Computed values

BaV₂O₅(SeO₃) [Pnma, orthorhombic], r²SCAN-relaxed geometry
functional: G0W0 and the Bethe-Salpeter equation, for the lowest exciton, which may be dark or indirect
calculated optical band gap: 2.46 eV
lab value: band gap 2.13 eV (powder, UV-vis diffuse reflectance)

YNiSb [F-43m], on the r2SCAN structure
functional: G0W0 and the Wannier-Mott model, for the lowest exciton, which may be dark or indirect
remark: estimated for the indirect exciton, with the direct one at 1.41 eV, and with the binding by the Wannier–Mott model
calculated optical band gap: 0.56 eV